DFT results

compound, space group, case, measured, functional, remark, result
Pb2ZrSnO6, "Amm2, #38", -1% (100) biaxial strain, -, MACE-MPA-0 (machine-learned potential), -, "energy relative to the unstrained cell 2.155 meV/atom; mean in-plane stress, positive in tension -2.400 GPa"
Ru2PtNiGe4, Pm, -, -, GGA-PBE, -, theoretical band gap 0.00 eV
CsPbI3, Pm-3m, at 2 GPa, -, LDA (VWN), -, theoretical band gap 1.05 eV
Li13Al5, "P-3m1, #164", -, -, GGA-PBEsol, -, formation energy -0.11 eV per atom
Ga4As3Sb, Amm2, -, "GaAs0.75Sb0.25 (alloy, F-43m): band gap 1.08 eV (film, 300 K, photoemission)", r2SCAN meta-GGA, -, theoretical band gap 0.18 eV
PbWO5, "Amm2, #38", at the lattice parameters of GeWO5, -, HSE06 hybrid DFT, -, theoretical smallest direct gap 1.842 eV
ErCoAuB2, "I-4m2, #119", -, -, MACE-MPA-0 (machine-learned potential), without LO-TO splitting, highest zone-center phonon frequency 454 cm⁻¹
CuSe, "P6_3mc, #186", -, -, r2SCAN+D3(BJ), -, density of states within about 0.2 eV of the Fermi level 0.715 states/eV per atom; mean Fermi velocity 5.006 10⁵ m/s; energy relative to the P63/mmc structure 13.90 meV/atom
TiPt3Si4, "Pm, #6", +1.5% (001) biaxial strain, -, r2SCAN meta-GGA, "doubtful: the average over energy may be far from the value at the Fermi level itself, and can even change the other way", density of states within about 0.2 eV of the Fermi level 0.514 states/eV per atom
Na2In2GeS6, Cc, +1.5% uniaxial strain along [100], -, GGA-PBE, -, longest distance from Na to its first shell of neighbours 3.156 Å; mean transverse strain -0.621 %
PtNiSi2, "Pmn2_1, #31", uniaxial strain ε = +1% along [100], -, GGA-PBEsol, -, longest distance from Ni to its first shell of neighbours 2.798 Å; mean transverse strain -0.396 %
zinc-blende CoN, -, uniaxial strain ε = -1.2% along [111], -, GGA-PBE, without LO-TO splitting, highest zone-center phonon frequency 620 cm⁻¹
InGa2AlO6, "Cm, #8", -1.5% (010) biaxial strain, -, GGA-PBEsol, -, "energy relative to the unstrained cell 5.471 meV/atom; mean in-plane stress, positive in tension -4.960 GPa"
Mo3Se4Te2, "P-3m1, #164", -, -, rev-vdW-DF2, -, density 7.205 g/cm³; mean distance to the nearest neighbour 2.598 Å; lattice constant a 3.355 Å; lattice constant c 20.30 Å; mean distance from the Mo site to its 6 nearest neighbours 2.623 Å
beta-Sb2Te3, C2/m, at 2 GPa, Sb2Te3 (R-3m) at ambient pressure: density 6.57 g/cm³, PBE+D3(BJ), -, lattice constant a 14.91 Å; lattice constant b 4.186 Å; lattice constant c 9.335 Å; density 7.157 g/cm³; mean distance to the nearest neighbour 2.884 Å; shortest distance from Sb to its first shell of neighbours 2.875 Å
GaB7N8, Imm2, -, -, r2SCAN+D3(BJ), -, density 2.746 g/cm³; mean distance to the nearest neighbour 1.477 Å; lattice constant a 2.578 Å; lattice constant b 26.57 Å; lattice constant c 4.546 Å; mean distance from the Ga site to its 3 nearest neighbours 1.648 Å
rock-salt NaBr, Fm-3m, -1.5% biaxial strain in the (111) plane, "unstrained NaBr (NaCl structure, Fm-3m): band gap 7.5 eV (approximate value)", PBEsol+SOC, -, theoretical band gap 3.77 eV
Sr2Mn2O5, "P4/mmm, #123", "input structure: Cmmm, No. 65", "Sr2Mn2O5 (Pbam): ordered moment 3.44 μB (for Mn, 20 K, neutron powder diffraction)", SCAN, not the ground state, density of states within about 0.2 eV of the Fermi level 0.114 states/eV per atom; spin polarisation near the Fermi level 45.04 %; largest spin moment on one atom 3.298 μB
ordered MoS0.25Se1.75, "Pm, #6", +1.5% biaxial (001) strain at constant perpendicular cell length, -, HSE06@PBE, -, theoretical smallest direct gap 1.583 eV
ScGaAlN3, "Imm2, #44", -, -, PET-MAD-S 1.6 (machine-learned potential), -, lowest optical phonon at the zone centre (negative if imaginary) 152.9 cm⁻¹
FeCo2Sn3, "Cmmm, #65", -, -, MACE-MPA-0 (machine-learned potential), -, shear modulus (Hill average) 62.59 GPa; Young's modulus (Hill average) 159.6 GPa
Ga2SeS, -, sheet, -, RPBE, -, lowest optical phonon at the zone centre (negative if imaginary) 63.34 cm⁻¹
Hg2BiBr, "R3m, #160", -, -, PET-MAD-S 1.6 (machine-learned potential), -, formation energy -0.15 eV per atom
NaLiMn2S4, "Pmm2, #25", -0.5% (001) biaxial strain, -, GGA-PBE, not the ground state, lattice constant a 3.462 Å; lattice constant b 5.268 Å; lattice constant c 7.680 Å; density 3.178 g/cm³; mean distance to the nearest neighbour 2.453 Å; shortest distance from Na to its first shell of neighbours 2.652 Å
SrCu2O2, "I4_1/amd, #141", +2% biaxial (110) strain at constant perpendicular cell length, -, r2SCAN meta-GGA, -, "energy relative to the unstrained cell 7.317 meV/atom; mean in-plane stress, positive in tension 4.085 GPa"
spinel CdGa2O4, Fd-3m, -, formation enthalpy -324.1 kcal/mol (298 K), GGA-PBE, -, formation energy -1.61 eV per atom
Ca2CuSbO4, "P4/mmm, #123", -, -, r2SCAN+D3(BJ), -, density of states within about 0.2 eV of the Fermi level 0.216 states/eV per atom
D022 TaAl3, "I4/mmm, #139", uniaxial strain ε = +2% along [001], "unstrained TaAl3 (I4/mmm): volume 15.75 Å³/atom (293 K, diffraction)", PET-OMat-S (machine-learned potential), -, volume 16.2 Å³ per atom
gamma′-AlPt3, -, -, -, MACE-MPA-0 (machine-learned potential), -, bulk modulus 234 GPa
rock-salt NbC, "Fm-3m, #225", -, volume 11.16 Å³/atom (diffraction), LAK, -, volume 11.5 Å³ per atom
ordered CdS0.5Se0.5, "I2_12_12_1, #24", +2% (001) biaxial strain, -, r2SCAN meta-GGA, -, lattice constant a 6.131 Å; lattice constant b 6.132 Å; lattice constant c 23.29 Å; density 5.097 g/cm³; mean distance to the nearest neighbour 2.584 Å; shortest distance from S to its first shell of neighbours 2.559 Å
hexagonal-diamond Ge, P63/mmc, -2.4% biaxial strain in the (0001) plane, -, WC, -, theoretical band gap 0.00 eV